Computed values

[hybrid DFT (HSE06)] calcium scandate in Pnma: κ_ph(300 K) along a from HSE06 Boltzmann transport calculations = 4.68 W/m-K, lattice contribution to the thermal conductivity along b at 300 K (Boltzmann transport, HSE06 hybrid functional) = 11.02 W/m-K, lattice thermal conductivity along the c axis at 300 K (BTE, HSE06) = 4.64 W/m-K, thermal-conductivity-weighted median phonon mean free path at 300 K from HSE06 BTE calculations = 20.0 nm, mean lattice contribution to the thermal conductivity at 300 K with all elements monoisotopic (Boltzmann equation, HSE06) = 6.81 W/m-K, four-phonon scattering fraction for heat-carrying phonons at 300 K (BTE, HSE06) = 9.5 %
[hybrid DFT (HSE06)] lanthanum yttrium oxide (LaY7O12) in C2/c: κ_ph(300 K) along a from HSE06 Boltzmann transport calculations = 7.90 W/m-K, lattice contribution to the thermal conductivity along b at 300 K (Boltzmann transport, HSE06 hybrid functional) = 7.84 W/m-K, lattice thermal conductivity along the c axis at 300 K (BTE, HSE06) = 7.87 W/m-K, thermal-conductivity-weighted median phonon mean free path at 300 K from HSE06 BTE calculations = 98.5 nm, mean lattice contribution to the thermal conductivity at 300 K with all elements monoisotopic (Boltzmann equation, HSE06) = 7.87 W/m-K, four-phonon scattering fraction for heat-carrying phonons at 300 K (BTE, HSE06) = 2.0 %
[hybrid DFT (HSE06)] brownmillerite-type In2Sr2O5: κ_ph(300 K) along a from HSE06 Boltzmann transport calculations = 2.16 W/m-K, lattice contribution to the thermal conductivity along b at 300 K (Boltzmann transport, HSE06 hybrid functional) = 2.31 W/m-K, lattice thermal conductivity along the c axis at 300 K (BTE, HSE06) = 2.44 W/m-K, thermal-conductivity-weighted median phonon mean free path at 300 K from HSE06 BTE calculations = 23.4 nm, mean lattice contribution to the thermal conductivity at 300 K with all elements monoisotopic (Boltzmann equation, HSE06) = 2.30 W/m-K, four-phonon scattering fraction for heat-carrying phonons at 300 K (BTE, HSE06) = 9.0 %
[hybrid DFT (HSE06)] La2(SeO3)3 in Cc: κ_ph(300 K) along a from HSE06 Boltzmann transport calculations = 0.96 W/m-K, lattice contribution to the thermal conductivity along b at 300 K (Boltzmann transport, HSE06 hybrid functional) = 1.14 W/m-K, lattice thermal conductivity along the c axis at 300 K (BTE, HSE06) = 1.20 W/m-K, thermal-conductivity-weighted median phonon mean free path at 300 K from HSE06 BTE calculations = 12.5 nm, mean lattice contribution to the thermal conductivity at 300 K with all elements monoisotopic (Boltzmann equation, HSE06) = 1.09 W/m-K, four-phonon scattering fraction for heat-carrying phonons at 300 K (BTE, HSE06) = 13.5 %
[hybrid DFT (HSE06)] neodymium lutetium scandium oxide (NdLuSc2O6) in Pmn2_1: κ_ph(300 K) along a from HSE06 Boltzmann transport calculations = 3.11 W/m-K, lattice contribution to the thermal conductivity along b at 300 K (Boltzmann transport, HSE06 hybrid functional) = 3.46 W/m-K, lattice thermal conductivity along the c axis at 300 K (BTE, HSE06) = 3.92 W/m-K, thermal-conductivity-weighted median phonon mean free path at 300 K from HSE06 BTE calculations = 54.1 nm, mean lattice contribution to the thermal conductivity at 300 K with all elements monoisotopic (Boltzmann equation, HSE06) = 3.51 W/m-K, four-phonon scattering fraction for heat-carrying phonons at 300 K (BTE, HSE06) = 11.0 %
[hybrid DFT (HSE06)] platinum tin oxide (PtSnO4) in P-42_1m: κ_ph(300 K) along a from HSE06 Boltzmann transport calculations = 30.55 W/m-K, lattice contribution to the thermal conductivity along b at 300 K (Boltzmann transport, HSE06 hybrid functional) = 30.55 W/m-K, lattice thermal conductivity along the c axis at 300 K (BTE, HSE06) = 43.45 W/m-K, thermal-conductivity-weighted median phonon mean free path at 300 K from HSE06 BTE calculations = 85.2 nm, mean lattice contribution to the thermal conductivity at 300 K with all elements monoisotopic (Boltzmann equation, HSE06) = 36.02 W/m-K, four-phonon scattering fraction for heat-carrying phonons at 300 K (BTE, HSE06) = 10.0 %
[hybrid DFT (HSE06)] InGa3As4 in Pmn21: κ_ph(300 K) along a from HSE06 Boltzmann transport calculations = 20.17 W/m-K, lattice contribution to the thermal conductivity along b at 300 K (Boltzmann transport, HSE06 hybrid functional) = 19.22 W/m-K, lattice thermal conductivity along the c axis at 300 K (BTE, HSE06) = 20.08 W/m-K, thermal-conductivity-weighted median phonon mean free path at 300 K from HSE06 BTE calculations = 281.2 nm, mean lattice contribution to the thermal conductivity at 300 K with all elements monoisotopic (Boltzmann equation, HSE06) = 19.99 W/m-K, four-phonon scattering fraction for heat-carrying phonons at 300 K (BTE, HSE06) = 8.6 %
[hybrid DFT (HSE06)] ZnWO4 in P2/c: κ_ph(300 K) along a from HSE06 Boltzmann transport calculations = 3.55 W/m-K, lattice contribution to the thermal conductivity along b at 300 K (Boltzmann transport, HSE06 hybrid functional) = 1.94 W/m-K, lattice thermal conductivity along the c axis at 300 K (BTE, HSE06) = 5.44 W/m-K, thermal-conductivity-weighted median phonon mean free path at 300 K from HSE06 BTE calculations = 8.1 nm, mean lattice contribution to the thermal conductivity at 300 K with all elements monoisotopic (Boltzmann equation, HSE06) = 3.67 W/m-K, four-phonon scattering fraction for heat-carrying phonons at 300 K (BTE, HSE06) = 11.3 % [observed: thermal conductivity = 3.17 W/(m K) (along b, 300 K, steady-state longitudinal heat flow), thermal conductivity = 4.54 W/(m K) (along c, 300 K, steady-state longitudinal heat flow)]